At the r2SCAN meta-GGA level, rhombohedral Tl3AsSe3 (thallium arsenic selenide) (space group #160) (at 3 GPa) shows a lattice constant a of 9.688 Å, a lattice constant c of 6.991 Å, a density of 8.110 g/cm³, a mean distance to the nearest neighbour of 2.697 Å, a shortest distance from Tl to its first shell of neighbours of 3.110 Å and a change in volume of -10.20 %. In experiments on Tl3AsSe3 (R3m) at ambient pressure, a = 9.87, c = 7.094 Å (single crystal, single-crystal X-ray diffraction) and the density is 7.7 g/cm³.

At the GGA-PBEsol level, CoNiSi2 (space group Pmn21) shows a lattice constant a of 3.139 Å, a lattice constant b of 5.165 Å, a lattice constant c of 5.718 Å, a density of 6.226 g/cm³, a mean distance to the nearest neighbour of 2.255 Å and a shortest distance from Si to its first shell of neighbours of 2.241 Å.

According to GGA-PBEsol, orthorhombic TaW (space group #65) has a lattice constant a of 3.206 Å, a lattice constant b of 4.573 Å, a lattice constant c of 4.508 Å, a density of 18.33 g/cm³, a mean distance to the nearest neighbour of 2.766 Å and a shortest distance from Ta to its first shell of neighbours of 2.766 Å.

According to r2SCAN meta-GGA, HgRuP2 (space group R3m) (at 6 GPa) has a lattice constant a of 3.773 Å, a lattice constant c of 19.08 Å, a density of 7.701 g/cm³, a mean distance to the nearest neighbour of 2.260 Å, a shortest distance from Hg to its first shell of neighbours of 2.457 Å and a longest distance from Hg to its first shell of neighbours of 2.519 Å.

According to PBE+U, orthorhombic Ag5CoO4 (space group #31) has a lattice constant a of 9.491 Å, a lattice constant b of 5.707 Å and a lattice constant c of 5.764 Å.

According to PBE+D3(BJ), hexagonal MoSeTe (space group #186) (ε_biax = +1% in the (0001) plane) has a lattice constant a of 3.420 Å, a lattice constant c of 13.11 Å, a density of 7.564 g/cm³, a mean distance to the nearest neighbour of 2.603 Å, a shortest distance from Te to its first shell of neighbours of 2.716 Å and a longest distance from Te to its first shell of neighbours of 2.716 Å.

At the r2SCAN meta-GGA level, orthorhombic TaMo3As4 (space group #36) shows a lattice constant a of 6.866 Å, a lattice constant b of 12.79 Å, a lattice constant c of 6.087 Å, a density of 9.547 g/cm³, a mean distance to the nearest neighbour of 2.542 Å and a shortest distance from As to its first shell of neighbours of 2.534 Å.

At the GGA-PBE level, hexagonal Co5Pd3 (space group #187) (uniaxial strain ε = +1% along [0001]) shows a lattice constant a of 2.633 Å, a lattice constant c of 17.05 Å, a density of 9.962 g/cm³, a mean distance to the nearest neighbour of 2.533 Å, a shortest distance from Co to its first shell of neighbours of 2.467 Å and a longest distance from Co to its first shell of neighbours of 2.635 Å.

According to r2SCAN meta-GGA, tetragonal AgTe2Se (space group #139) has a lattice constant a of 5.809 Å, a lattice constant c of 6.138 Å, a density of 7.088 g/cm³, a mean distance to the nearest neighbour of 2.905 Å, a shortest distance from Te to its first shell of neighbours of 2.905 Å and a longest distance from Te to its first shell of neighbours of 3.069 Å.

According to GGA-PBE, briartite (Cu2FeGeS4) (uniaxial strain ε = +1.6% along [001]) (remark: not the ground state) has a lattice constant a of 5.303 Å, a lattice constant c of 10.74 Å, a density of 4.222 g/cm³, a mean distance to the nearest neighbour of 2.303 Å, a shortest distance from Fe to its first shell of neighbours of 2.301 Å and a longest distance from Fe to its first shell of neighbours of 2.301 Å. Experiment gives unstrained Cu2FeGeS4 (I-42m) a = 5.335, c = 10.523 Å (295 K, powder XRD). Experiment gives unstrained Cu2FeGeS4 (tetragonal, I-42m) a density of 4.25 g/cm³ (experimental density).

According to GGA-PBEsol, rhombohedral HfZr2TiSe8 (space group #160) has a lattice constant a of 4.906 Å, a lattice constant c of 35.65 Å, a density of 6.976 g/cm³, a mean distance to the nearest neighbour of 2.634 Å, a shortest distance from Se to its first shell of neighbours of 2.518 Å and a longest distance from Se to its first shell of neighbours of 2.927 Å.

According to GGA-PBE, monoclinic AgZn2InSe4 (space group #8) has a lattice constant a of 14.01 Å, a lattice constant b of 4.173 Å, a lattice constant c of 7.264 Å, a density of 5.306 g/cm³, a mean distance to the nearest neighbour of 2.516 Å and a β of the conventional cell of 99.45 °.

At the GGA-PBE level, monoclinic InGaAs2 (space group #8) shows a lattice constant a of 21.97 Å, a lattice constant b of 4.225 Å, a lattice constant c of 7.315 Å, a density of 5.204 g/cm³, a mean distance to the nearest neighbour of 2.537 Å and a β of the conventional cell of 109.4 °.

According to GGA-PBEsol, BiFeO3 (space group R3m) (at 4 GPa) has a lattice constant a of 5.365 Å, a lattice constant c of 6.748 Å, a density of 9.264 g/cm³, a mean distance to the nearest neighbour of 1.974 Å, a shortest distance from Bi to its first shell of neighbours of 2.290 Å and a longest distance from Bi to its first shell of neighbours of 2.290 Å. Experimentally, BiFeO3 (R3c) at ambient pressure has a density of 8.39 g/cm³ (polycrystal, X-ray).

According to GGA-PBEsol, rhombohedral Zn3InAlO6 (space group #160) (ε_biax = -1% in the (0001) plane) has a lattice constant a of 3.221 Å, a lattice constant c of 41.73 Å, a density of 5.767 g/cm³, a mean distance to the nearest neighbour of 1.950 Å, a shortest distance from Zn to its first shell of neighbours of 1.957 Å and a longest distance from Zn to its first shell of neighbours of 1.976 Å.

At the GGA-PBEsol level, monoclinic Ba2CaB2O6 (space group #12) (ε_biax = -2% in the (001) plane) shows a lattice constant a of 9.462 Å, a lattice constant b of 5.315 Å, a lattice constant c of 6.650 Å, a density of 4.865 g/cm³, a mean distance to the nearest neighbour of 1.708 Å and a shortest distance from O to its first shell of neighbours of 1.381 Å. In experiments on Ba2CaB2O6 (C2/m), a = 9.636, b = 5.432, c = 6.635 Å (crystal structure determination by diffraction, on the paper's own axes).

At the GGA-PBEsol level, FeCl3 (space group Pm-3m) shows a lattice constant a of 4.684 Å, a density of 2.620 g/cm³, a mean distance to the nearest neighbour of 2.342 Å, a shortest distance from Cl to its first shell of neighbours of 2.342 Å and a longest distance from Cl to its first shell of neighbours of 2.342 Å. In experiments on FeCl3 (R-3), the density is 2.898 g/cm³ (298 K).

According to GGA-PBEsol, monoclinic TaTiV2O8 (space group #8) has a lattice constant a of 12.33 Å, a lattice constant b of 3.788 Å, a lattice constant c of 6.451 Å, a density of 5.300 g/cm³, a mean distance to the nearest neighbour of 1.864 Å and a β of the conventional cell of 107.4 °.

According to r2SCAN meta-GGA, tetragonal GaAl7As8 (space group #115) (ε_biax = +1% in the (001) plane) has a lattice constant a of 8.113 Å, a lattice constant c of 5.617 Å, a density of 3.853 g/cm³, a mean distance to the nearest neighbour of 2.466 Å, a shortest distance from Al to its first shell of neighbours of 2.465 Å and a longest distance from Al to its first shell of neighbours of 2.468 Å.

At the GGA-PBEsol level, rhombohedral PbCdSSe (space group #160) (uniaxial strain ε = +2% along [0001]) shows a lattice constant a of 4.044 Å, a lattice constant c of 20.33 Å, a density of 7.448 g/cm³, a mean distance to the nearest neighbour of 2.817 Å, a shortest distance from Se to its first shell of neighbours of 2.847 Å and a longest distance from Se to its first shell of neighbours of 3.011 Å.

According to GGA-PBE, MnP-type FeAs (space group Pnma) has a lattice constant a of 5.483 Å, a lattice constant b of 3.289 Å, a lattice constant c of 6.056 Å, a density of 7.954 g/cm³ and a mean distance to the nearest neighbour of 2.344 Å. Experiment gives FeAs (Pnma) a = 5.456, b = 3.328, c = 6.031 Å (4 K, neutron powder diffraction, on the paper's own axes) and a density of 7.83 g/cm³.

According to GGA-PBEsol, orthorhombic TaNbP2 (space group #25) has a lattice constant a of 3.289 Å, a lattice constant b of 3.320 Å, a lattice constant c of 5.698 Å, a density of 8.963 g/cm³ and a mean distance to the nearest neighbour of 2.521 Å.

According to DFT-LDA, rhombohedral AlBP2 (space group #160) has a lattice constant a of 3.487 Å, a lattice constant c of 17.77 Å, a density of 2.655 g/cm³ and a mean distance to the nearest neighbour of 2.066 Å.

At the GGA-PBEsol level, orthorhombic Ta2O5 (tantalum pentoxide) (space group #25) (ε_biax = +3% in the (001) plane) shows a lattice constant a of 3.949 Å, a lattice constant b of 7.529 Å, a lattice constant c of 6.087 Å, a density of 8.108 g/cm³, a mean distance to the nearest neighbour of 1.961 Å and a shortest distance from Ta to its first shell of neighbours of 1.925 Å. In experiments on unstrained Ta2O5 (phase not stated), the density is 7.8 g/cm³.

At the GGA-PBEsol level, tetragonal HfTiO4 (hafnium titanate) (space group #125) (ε_biax = -2.4% in the (001) plane) shows a lattice constant a of 4.907 Å, a lattice constant c of 4.921 Å, a density of 8.139 g/cm³, a mean distance to the nearest neighbour of 1.909 Å, a shortest distance from Ti to its first shell of neighbours of 1.863 Å and a longest distance from Ti to its first shell of neighbours of 1.863 Å. In experiments on unstrained HfTiO4 (Pbcn), the density is 7.21 g/cm³.

According to GGA-PBEsol, monoclinic SiO2 (silica) (space group #15) has a lattice constant a of 8.894 Å, a lattice constant b of 4.946 Å, a lattice constant c of 8.869 Å, a density of 2.209 g/cm³, a mean distance to the nearest neighbour of 1.615 Å and a β of the conventional cell of 112.2 °. When SiO2 (phase not stated) is measured, the density is 2.65 g/cm³ (crystalline).

According to GGA-PBEsol, double perovskite Ba2CaMoO6 (at 3 GPa) has a lattice constant a of 8.272 Å, a density of 5.946 g/cm³, a mean distance to the nearest neighbour of 2.144 Å and a mean distance from the Mo site to its 6 nearest neighbours of 1.908 Å. In the lab, Ba2CaMoO6 (cubic rock-salt-ordered double perovskite, Fm-3m) at ambient pressure shows a = 8.378 Å (300 K, synchrotron X-ray and TOF neutron powder diffraction).

According to PBE+D3(BJ), rhombohedral PbZnSiS4 (space group #160) (ε_biax = -1.5% in the (0001) plane) has a lattice constant a of 3.493 Å, a lattice constant c of 43.04 Å, a density of 4.698 g/cm³, a mean distance to the nearest neighbour of 2.403 Å, a shortest distance from Zn to its first shell of neighbours of 2.228 Å and a longest distance from Zn to its first shell of neighbours of 2.445 Å.

At the GGA-PBE level, tetragonal EuTa2O6 (space group #123) shows a lattice constant a of 3.967 Å, a lattice constant c of 8.005 Å, a density of 8.038 g/cm³, a mean distance to the nearest neighbour of 2.061 Å, a shortest distance from O to its first shell of neighbours of 1.926 Å and a longest distance from O to its first shell of neighbours of 2.077 Å.

According to GGA-PBEsol, tetragonal MgGeSi2N4 (space group #82) (at 8 GPa) has a lattice constant a of 4.847 Å, a lattice constant c of 7.352 Å, a density of 4.021 g/cm³, a mean distance to the nearest neighbour of 1.848 Å, a shortest distance from Mg to its first shell of neighbours of 2.140 Å and a longest distance from Mg to its first shell of neighbours of 2.140 Å.

At the GGA-PBEsol level, trigonal GeSi2 (space group #156) shows a lattice constant a of 3.892 Å, a lattice constant c of 9.531 Å, a density of 3.421 g/cm³ and a mean distance to the nearest neighbour of 2.373 Å.

At the GGA-PBE level, MnPd3SiGe (space group Pnma) shows a lattice constant a of 6.807 Å, a lattice constant b of 3.162 Å and a lattice constant c of 16.36 Å.